L12 LaPd3 / r2SCAN / volume per atom: 18.5 Å³ per atom; vs experimental value: volume = 18.85 Å³/atom (diffraction)
cubic lutetium dihydride / PET-MAD-S 1.6 (machine-learned potential) / volume per atom: 10.3 Å³ per atom; vs experimental value: volume = 10.62 Å³/atom (diffraction)
AlB2-type vanadium diboride in P6/mmm, hexagonal / vdW-DF-cx / volume per atom: 7.8 Å³ per atom; vs experimental value: volume = 7.93 Å³/atom (295 K, diffraction)
Al2BP3 in P3m1 / LDA / volume per atom: 17.1 Å³ per atom
fluorite-type niobium dihydride in Fm-3m, cubic, -1.2% uniaxial strain along [001] / PET-OMat-S (machine-learned potential) / volume per atom: 8.0 Å³ per atom; vs experimental value: unstrained NbH2 (Fm-3m): volume = 7.92 Å³/atom (diffraction)
ordered In0.5Al0.5N in P3m1, trigonal, +0.8% biaxial strain in the (0001) plane / SevenNet-l3i5 (machine-learned potential) / volume per atom: 13.4 Å³ per atom
HfTa2CN2 in P3m1, trigonal / r2SCAN / volume per atom: 11.1 Å³ per atom
rhombohedral BaTiO3 in R3m, at 7.5 GPa / rigid-ion Morse (force field) (remark: doubtful) / volume per atom: 12.3 Å³ per atom; vs experimental value: BaTiO3 (R3m) at ambient pressure: volume = 12.85 Å³/atom (diffraction)
NbRu2Al in P4/mmm, tetragonal / PBEsol / volume per atom: 14.4 Å³ per atom; vs experimental value: NbRu2Al (Fm-3m): volume = 14.43 Å³/atom (diffraction)
Ti2AlN MAX phase, -2% biaxial strain in the (0001) plane / PET-MAD-S 1.6 (machine-learned potential) / volume per atom: 12.8 Å³ per atom
rocksalt tin antimonide in Fm-3m, cubic / PBE / volume per atom: 29.5 Å³ per atom; vs experimental value: volume = 28.79 Å³/atom (diffraction)
MgO (magnesium monoxide) in Fm-3m, cubic, -1% biaxial strain in the (111) plane / PET-OMAD-S (machine-learned potential) / volume per atom: 9.2 Å³ per atom; vs experimental value: unstrained MgO (Fm-3m): volume = 9.34 Å³/atom (300 K, diffraction)